Benchmark for Eu(SO4)(OH) (P21/c)

Volume. Calculations give 11.19 Å³/atom with r²SCAN. Experiment gives 11.05 Å³/atom (293 K, diffraction) and 11.01 Å³/atom (90 K, diffraction).